DFT results

Within PET-OMAD-S (machine-learned potential), Ta5NbRu6 (space group No. 12) (at a pressure of 6 GPa) is found to have a cell volume per atom of 15 Å³/atom.
InGa3O6 (space group No. 8) (at a pressure of 6 GPa) was studied in DFT (LDA), where its cell volume per atom equals 10 Å³/atom.
Si2CGe (space group No. 156) (uniaxial [11-20] strain of +1.6%) was studied in PET-OMat-S (machine-learned potential), where its cell volume per atom equals 15 Å³/atom.
Within PET-MAD-S 1.6 (machine-learned potential), β-zirconium is found to have a cell volume per atom of 23 Å³/atom. When Zr (Im-3m) is measured, the volume is 23.72 Å³/atom (diffraction).